stannite-type Cu2HgSnS4, neutral Sn vacancy (VSn), 32-atom simulation cell | GGA-PBEsol (remark: doubtful: the moment doesn't fit the electron count, so bands are partly filled on this k-mesh) | net μ_spin per cell: 0.750 μ_B | largest on-site spin moment: 0.043 μ_B
orthorhombic IrSbS (Pmn21, No. 31) | LAK (remark: doubtful: it includes the strain energy of another functional's geometry) | formation energy from the elements: -0.5 eV per atom
monoclinic TiSn2S6 (C2/m, No. 12), two-dimensional crystal, number of layers: 2 | GGA-PBEsol | EA: 6.0 eV
trigonal VAlBi (P3112, No. 151), (0001) facet, thickness t = 12.1 Å | WC (remark: doubtful) | N(E) within ~0.2 eV of E_F: 0.710 states/eV per atom | spin polarisation in the vicinity of the Fermi level: -14.90 % | largest on-site spin moment: 1.640 μ_B
Al2Cu (Cmcm) | PET-OMat-S (machine-learned potential) | V/N: 15 Å3/atom [measured: Al2Cu (I4/mcm): volume 14.96 Å³/atom (diffraction)]
hexagonal MnPdSi (P-62m, No. 189) | MACE-MPA-0 (machine-learned potential) | bulk modulus B: 132 GPa
monoclinic SnGe2Se3 (Cm, No. 8), (010) facet, thickness t = 4.0 Å | LDA | EA: 4.1 eV
orthorhombic Co2ZrSi2 (Fmmm, No. 69) | GGA-PBE | N(E) within ~0.4 eV of E_F: 0.596 states/eV per atom
rocksalt lanthanum arsenide, neutral La vacancy (VLa), in the arsenic-rich limit, using a cell of 54 atoms | MACE-MPA-0 (machine-learned potential) | energy of formation: 2.8 eV
ZnAlInSe4 (I-4), neutral Al-on-In antisite, 35-atom cell, from the pure elements | MACE-MPA-0 (machine-learned potential) | energy of formation: -0.8 eV
rhombohedral B2AsSb (R3m, No. 160), (11-20) facet, thickness t = 7.0 Å | GLLB-SC | computed band gap: 0.7 eV
trigonal Cd2HgSeTe2 (P3m1, No. 156), (11-20) facet, thickness t = 4.5 Å | r²SCAN | mean nearest-neighbour (NN) spacing: 2.683 Å | film thickness measured between the outermost atomic centers: 2.946 Å | shortest interatomic distance: 2.592 Å
rhombohedral Ga3AlPAs3 (R3m, No. 160), (11-20) facet, thickness t = 4.0 Å | LDA | EA: 3.8 eV
rhombohedral tantalum disulfide (R-3m, No. 166), two-dimensional crystal, number of layers: 3 | PBE+D3(BJ) | work function Φ: 5.1 eV [measured: TaS2 (P63/mmc): work function 5.6 eV]
cubic Si7Ge (P-43m, No. 215) | GGA-PBE | G_VRH: 61.00 GPa | modulus of elasticity (Hill average): 147.8 GPa | alloy formation energy referenced to the Fd-3m phases of germanium and silicon: 7.438 meV/atom | Poisson's ratio (Hill): 0.211 | theoretical Vickers hardness (H_v, empirical model): 9.212 GPa | isotropic aggregate V_P: 7.874 km s⁻¹
AcN (P63mc) | GGA-PBEsol | N(E) within ~0.4 eV of E_F: 0.105 states/eV per atom
rhombohedral CrCl3 (R-3), sheet, 2 layers | r2SCAN+rVV10 | VBM depth below vacuum: 7.4 eV
Ti2InN MAX phase, neutral N vacancy (VN), 32-atom supercell, referenced to the pure elements | SevenNet-l3i5 (machine-learned potential) | energy of formation: 4.0 eV
Ti2Sn3S5Se5 (P3m1), Sb substituting for Sn (site 3 of 3), 16.7% Sb | PBE+D3(BJ) | cell parameter a: 3.645 Å | c: 29.17 Å | mean distance between the dopant and its 6 nearest neighbours: 2.733 Å | ΔV_atom/V_atom: -0.050 %
orthorhombic CdZnO2 (Pmn21, No. 31) | GGA-PBEsol | cell parameter a: 3.383 Å | b-axis length: 6.102 Å | c: 5.319 Å | crystal density: 6.346 g/cm³ | mean nearest-neighbour (NN) spacing: 2.018 Å | shortest interatomic distance: 1.950 Å
trigonal Mg3SSeTe (P3m1, No. 156), (11-20) facet, thickness t = 4.2 Å | GGA-PBEsol | γ_surf: 0.4 J m-2
hexagonal NiPt (P-6m2, No. 187), (11-20) facet, thickness t = 9.4 Å | vdW-DF-cx | work function Φ: 4.9 eV
CsCl-type HfOs | GGA-PBEsol | cell parameter a: 3.219 Å | crystal density: 18.35 g/cm³ | mean nearest-neighbour (NN) spacing: 2.788 Å | shortest interatomic distance: 2.788 Å [measured: a = 3.239 Å (CsCl type)]
monoclinic TaNb3Sb4 (Cm, No. 8), Mo-for-Nb substitution (MoNb) (site 2 of 4), 1-in-12 replacement | GGA-PBE | substitutional energy: 0.9 eV